Calculated properties

We ran DFT (r2SCAN) on rutile-type CrO2 (remark: not the ground state) and found that its cell volume per atom is 9 Å³/atom. Experiment gives it a volume of 9.50 Å³/atom (diffraction).

We ran r2SCAN+D4 on Bi2Sb4O8Se in P-1, no. 2 and found that its cell volume per atom is 19 Å³/atom.

When Li3OI in Pm-3m is calculated with DFT (PBEsol), the lowest zone-center optical phonon frequency (negative if imaginary) is 173.2 cm⁻¹, the ε_∞ (isotropic average) is 4.501, the lattice thermal conductivity at 300 K, averaged over x, y and z is 3.287 W m-1 K-1, the orientation-averaged phonon thermal conductivity at 300 K for isotopically pure material is 3.310 W m-1 K-1, the directionally averaged long-wavelength refractive index is 2.122 and the refractive index difference n_e − n_o is 0.000.

We ran DFT (PBEsol) on RbAgF2 in R-3m and found that its cell volume per atom is 25 Å³/atom.